Sr2Mn2SnGe (space group Imma, No. 74) was studied in PET-OMat-S (machine-learned potential) (remark: not the ground state), where its bulk elastic modulus equals 33 GPa.
Within LDA, NiCo2SiGe (space group P-6m2, No. 187) (pressurized to 12 GPa) is found to have a theoretical bandgap energy of 0.00 eV.
RbKAuAs (space group Ama2, No. 40) (pressurized to 3 GPa) was studied in r2SCAN, where its cell parameter a equals 6.043 Å, its lattice constant b equals 7.568 Å, its lattice parameter c equals 9.826 Å, its mass density equals 5.860 g cm⁻³, its mean nearest-neighbour distance equals 2.912 Å and its shortest Au–neighbor distance in the first coordination shell equals 2.494 Å.
Ca2BiBr (space group R-3m, No. 166) was studied in RPA@r2SCAN, where its formation energy from the elements equals -1.44 eV per atom.
YScP2 (space group R-3m, No. 166) was studied in SCAN+rVV10, where its formation energy from the elements equals -1.77 eV per atom.
BaCaF2 (space group R-3m, No. 166) was studied in CAM-B3LYP, where its average volume per atom equals 26.4 Å^3/atom.
BaCdOPo (space group P63mc, No. 186) was studied in vdW-DF2 (remark: without LO-TO splitting), where its highest phonon wavenumber at q = 0 (without LO–TO splitting) equals 436 cm⁻¹.
When unstrained TiRh3 (Pm-3m) is measured, the volume is 13.96 Å³/atom (diffraction). Within r2SCAN, L12 TiRh3 (uniaxial strain ε = +1.5% along [111]) is found to have an average volume per atom of 14.1 Å^3/atom.